Simulation summary

With r2SCAN meta-GGA, we obtain for HfTiO4 (space group No. 13) a static dielectric constant of 37.5. In the lab, HfTiO4 (alloy, Pbcn) shows a static permittivity of 33 (293 K, dielectric measurement at 1 kHz).
Calculations on ThIrSi (space group No. 187) with r2SCAN meta-GGA yield a volume of 20.9 Å³/atom.
With r2SCAN+rVV10, we obtain for Re3SnAs3P3 (space group Fmm2) an E_f of -0.21 eV atom⁻¹.
Calculations on RbSrRh4As4 (space group Cmmm) with r2SCAN, for the best-conducting or the mean polarisation yield a first plasmon energy Ep (best-conducting or mean polarisation) of 15.08 eV.
Calculations on CuScCl4 (space group P2/c) with r2SCAN+D4 yield an E_f of -1.82 eV atom⁻¹.
With r2SCAN+rVV10, we obtain for LiBO2 (space group C2) a volume of 7.9 Å³/atom. As measured, LiBO2 (P21/c) has a volume of 9.26 Å³/atom (diffraction).
Calculations on Y2CI (space group No. 194) with r2SCAN meta-GGA yield a crystallographic density Dx of 5.79 g/cm^3, a cohesive energy per atom of 5.21 eV atom⁻¹ and an electronic DOS g(EF) of 0.574 per eV per atom.
Calculations on SrNi2Sb2 (space group No. 139) with r2SCAN+rVV10 yield a crystallographic density Dx of 7.11 g/cm^3, an energy relative to competing phases of 11 meV/atom, a cohesive energy per atom of 4.04 eV atom⁻¹ and an electronic DOS g(EF) of 0.46 per eV per atom.
With r2SCAN+rVV10, we obtain for Li2ThCl6 (space group P-31m) (gap: HSE06, wavelength: 589, thickness: 500) a calculated Kane energy parameter of the lowest vertical band-to-band transition of 0.02 eV.
With scattering in proportion to the density of states in r2SCAN with spin-orbit coupling, we obtain for CaHgSn (space group P63mc) (temperature: 300, doping: 20) a thermoelectric power for 10²⁰ electrons/cm³ at 300 K assuming a relaxation time inversely proportional to the density of states of 18 μV K⁻¹ and a thermoelectric power for 10²⁰ holes/cm³ at 300 K in the DOS scattering model of 31 μV K⁻¹.
Calculations on MoTe2O7 (space group No. 31) with r2SCAN+D4 yield an E_f of -1.47 eV atom⁻¹.
Calculations on YHfNbH3 (space group P4/nmm) with r2SCAN meta-GGA yield an E_f of -0.49 eV atom⁻¹.
Calculations on Pr3Mg2Au3Pb (space group No. 38) with PBEsol, Reuss's bound at 300 K yield a bulk modulus in the Reuss approximation at 300 K calculated with the PBEsol functional of 68.9 GPa.
With r2SCAN meta-GGA, we obtain for rock-salt InAs (space group Fm-3m) a calculated bandgap energy of 0.00 eV. In the lab, InAs (F-43m) shows a band gap of 0.35 eV (298 K).
With phonons alone in r2SCAN, at 300 K, we obtain for BaNi2Al9 (space group No. 191) an electron λ_mfp (300 K, r2SCAN) of 8.6 nm.
With r2SCAN with spin-orbit coupling, we obtain for antiperovskite Mg3AsN a valley splitting energy at the top of the valence band with the r2SCAN meta-GGA of 0.000 meV.